Calculated properties

| crystal | space group | case | functional | computed energy band gap [eV] | experiment |
|---|---|---|---|---|---|
| CdZn2S2Se | I-4m2, tetragonal | P = 1 GPa | r²SCAN+D3(BJ) | 1.9 | - |
| W4Rh | R-3m, rhombohedral | - | HSE12s | 0.0 | - |
| Cu3Au-type Pt3Sn | - | (111) biaxial strain, ε = -0.5% | rMS-RPBEl | 0.0 | - |
| SrAlO3 | Pm-3m, cubic | - | DFT (LDA) | 0.0 | - |
| Ca4CuZn | P4/mmm, tetragonal | - | SG4 | 0.0 | - |
| SnCd2Te3 | Pmn21 | - | DFT-PBEsol | 1.1 | - |
| β-GaN | - | P = 12 GPa | mBJ | 3.2 | GaN (zinc blende, F-43m) at ambient pressure: band gap 3.28 eV (direct) |
| Na2ScBiS4 | P2/m, monoclinic | - | AK13 | 2.4 | - |
| Sn13C | I-4m2, tetragonal | - | vdW-DF2 | 0.0 | - |
| rock-salt SrS | Fm-3m, cubic | [111] axis strained uniaxially by -0.8% | DFT-HSE06 | 3.4 | unstrained SrS (face-centred cubic, Fm-3m): band gap 4.3 eV |
| ordered Mg0.6Hg0.4O | C2/m, monoclinic | - | DFT-HSE06 | 0.9 | - |
| LaFCl2 | C2/c, monoclinic | at the lattice parameters of TbFCl2 | SCAN0 | 7.5 | - |
| GeSi5 | P3m1, trigonal | (0001) biaxial strain, ε = -1.5% | DFT-HSE06 | 1.0 | - |
| B3 BeSe | - | +3% equibiaxial strain in (001), other strain components zero | DFT (LDA) | 2.3 | unstrained BeSe (F-43m): band gap 4.2 eV |
| GaAlB3N5 | R3m, rhombohedral | P = 5 GPa | DFT-r2SCAN | 3.0 | - |
| La2PdZnAs2O2 | P-4m2 | +1.6% uniaxial strain along [100], other dimensions held | MS-B86bl | 0.0 | - |
| K5AuCl4 | C2/m, monoclinic | - | GW (G0W0@HSE06) | 6.0 | - |
| Rb2K3AuO2Te | Pmm2 | - | DFT-r2SCAN | 1.5 | - |
| Al2Te5 | I4/m | - | r²SCANh | 1.9 | - |
| C49 ZrSi2 | - | -3% equibiaxial strain in (001), other strain components zero | r²SCAN+rVV10 | 0.0 | unstrained ZrSi2 (Cmcm): band gap 0 eV (metallic, no gap) |
| RbBC | P63/mmc | - | HSEsol | 0.6 | - |
| β-BeO | - | [001] axis strained uniaxially by +0.5% | DFT (LDA) | 7.2 | unstrained BeO (wurtzite, P63mc): band gap 10.6 eV |
| BaGaBi | P3m1, trigonal | - | DFT-HSE06 | 0.4 | - |
| MgV2O6 | C2/m, monoclinic | - | ωB97X | 9.5 | - |
| NaCrTiS4 | Cm, monoclinic | P = 10 GPa | TPSSh | 0.7 | - |
| RuAl | R-3m, rhombohedral | - | PBEsol+DMFT | 0.0 | RuAl (Pm-3m): band gap 0 eV (metallic, no gap) |
| BaRu2O6 | P-31m, trigonal | - | HISS | 0.0 | - |
| Ag2ScInS4 | I-4 | +1.2% shear strain between [001] and [100] | AM05 | 1.5 | - |
| ordered Cd0.25Zn0.75Se | Pm, monoclinic | at the lattice parameters of MgZn3Se4 | GW (G0W0@HSE06) | 2.6 | Cd0.25Zn0.75Se (alloy, F-43m): band gap 2.46 eV (film, 15 K, photoluminescence) |
| Pd3MgO6 | Cmmm | - | PBEsol+DMFT | 0.8 | - |
| Ga3PAs2 | P3m1, trigonal | [0001] axis strained uniaxially by +0.5% | RS-DDH | 1.3 | - |
| Ga3P2Bi | P3m1, trigonal | at the lattice parameters of Ga3P2Sb | PBEsol+D3(BJ) | 0.0 | - |